{"formula": "Ti2SnC MAX phase", "case": "spin-orbit: if heavy", "xc": "the Boltzmann equation for a metal (on r²SCAN's electron-phonon coupling, with PBEsol's spin-orbit correction)", "intrinsic (phonon-limited) resistivity ρ_e-ph at room temperature (r²SCAN plus SOC correction, if any) [μΩ-cm]": 14.31, "r2SCAN electron-phonon resistivity at room temperature in the lowest-resistivity direction, including any SOC correction [μΩ-cm]": 11.33, "resistivity anisotropy ρ_max/ρ_min (r2SCAN, with any spin-orbit correction)": 2.66, "electron mean free path λ at room temperature (r2SCAN, with any SOC correction) [nm]": 9.8, "Drude momentum relaxation time of electrons at room temperature in r2SCAN, with any spin-orbit coupling correction included [fs]": 16.3, "ρ(300 K) for 8 nm × 8 nm wire (r2SCAN, SOC-corrected where applicable) [μΩ-cm]": 20.7}
{"formula": "RbCoMn2O6", "sg": "P-31m", "xc": "r²SCAN+U", "modulus of rigidity (G) [GPa]": 36, "modulus of elasticity [GPa]": 93}
{"formula": "CsCu3O2", "sg": "P-3m1", "xc": "r2SCAN", "D_calc [g cm⁻³]": 4.68, "E_compound − E_competing phases [meV/atom]": -13, "cohesive energy [eV atom⁻¹]": 3.83}
{"formula": "monazite-type CaSO4", "sg": "P21/c", "xc": "r²SCAN+rVV10, harmonic", "lowest Γ-point optical phonon frequency (r2SCAN, negative if imaginary) [1/cm]": 55, "highest optical phonon frequency at the Gamma point calculated with r2SCAN without LO/TO splitting [1/cm]": 1195, "min. cell-doubling phonon freq. (r2SCAN, imaginary as negative) [1/cm]": 26, "most negative vibrational frequency with the r2SCAN meta-GGA (0 if all frequencies are real) [1/cm]": 0, "phonon cutoff frequency from r2SCAN [1/cm]": 1238, "average phonon frequency (r2SCAN) [1/cm]": 485, "expt.": "CaSO4 (Cmcm): highest zone-centre phonon = 1160 cm⁻¹ (Raman)"}
{"formula": "WO3", "sg": "Aea2", "case": "temperature: 300", "xc": "r2SCAN", "largest principal value of the r2SCAN BTE lattice thermal conductivity tensor at room temperature [W/m-K]": 7.96, "Tr(κ_L)/3 of the isotopically pure material at room temperature (BTE, r2SCAN functional) [W/m-K]": 4.29, "4ph scattering rate Γ_4ph normalised by the total rate for heat-carrying modes at room temperature (BTE with r2SCAN force constants) [%]": 6.9, "mean free path above which phonons carry half of the heat at room temperature (Boltzmann transport, r²SCAN) [nm]": 15.0, "r2SCAN-BTE κ_l ∥ a at room temperature [W/m-K]": 7.95, "lattice thermal conductivity along the b axis at room temperature (BTE, r2SCAN) [W/m-K]": 2.16}
{"formula": "Mg2InPN4", "sg": "Pmn21", "xc": "HSE06", "calculated E_gap [eV]": 3.27}
{"formula": "CaYIr3Ga", "sg": "R3m", "case": "spin-orbit: if heavy", "xc": "Eliashberg theory (on r²SCAN's linear response, with PBEsol's spin-orbit correction)", "r2SCAN superconducting coherence length in the clean limit, including any spin-orbit correction [nm]": 19, "r2SCAN pairing gap variation over the Fermi surface, with spin-orbit correction if any [%]": 41, "λ⟨ω²⟩ (r2SCAN, with any SOC correction) [meV²]": 145}
{"formula": "CoRu3Sb9Te3", "sg": "R3", "xc": "r2SCAN", "net spin moment [μB per atom]": 0.00}
{"formula": "Bi2O3", "sg": "Pbca", "case": "(2 1 0) surface plane", "xc": "PBEsol", "valence band maximum below the vacuum level [eV]": 5.03}
{"formula": "orthorhombic antiperovskite Ca3GeO", "sg": "Pnma", "xc": "r²SCAN, of the electrons alone, at long wavelengths", "birefringence": 0.012, "refractive index (RI)": 3.599}
{"formula": "Ca2InGa2GeSi2O12F", "sg": "P21/m", "xc": "r²SCAN, averaged at 300 K, over all directions", "mean hole effective mass m_h* [m0]": 3.59}
{"formula": "LiAgHg2CdTe4", "sg": "P-42m", "case": "start: r²SCAN", "xc": "G0W0's levels and their symmetry (from r²SCAN, with HSE06's spin-orbit coupling)", "classification margin from one-shot GW [eV]": 0.26, "E_inv (G0W0, negative for inverted bands) [eV]": 0.26}
{"formula": "LiPd2Be15", "sg": "P3m1", "xc": "r2SCAN", "volume [Å³/atom]": 8.9}
{"formula": "LaMg12", "sg": "I4/mmm", "xc": "r²SCAN with the coupling to phonons", "electronic heat capacity coefficient γ_el (r2SCAN functional) [mJ/(mol K²)]": 12.22}
{"formula": "CsRbCd2Br6", "sg": "R32", "case": "(12-32) surface", "xc": "r²SCAN+rVV10", "surface energy [J/m²]": 0.28}
{"formula": "Ba2TiO4", "sg": "Pnma", "xc": "r2SCAN", "D_calc [g cm⁻³]": 4.54, "E_compound − E_competing phases [meV/atom]": 38, "cohesive energy [eV atom⁻¹]": 6.12, "expt.": "Ba2TiO4 (P21/c): density = 5.3 g/cm³ (pycnometric)"}